Ce2CoIn8 (P4/mmm): calculated and measured properties

### Volume
| source | value | notes |
|---|---|---|
| lab | 23.98 Å³/atom | diffraction |
| DFT (PBE) | 24.35 Å³/atom | calculated |
| r2SCAN meta-GGA | 24.13 Å³/atom | calculated |

### Band gap
| source | value | notes |
|---|---|---|
| lab | 0 eV | a metal, no gap |
| r2SCAN meta-GGA | 0.00 eV | calculated |
| DFT (PBE) | 0.00 eV | calculated |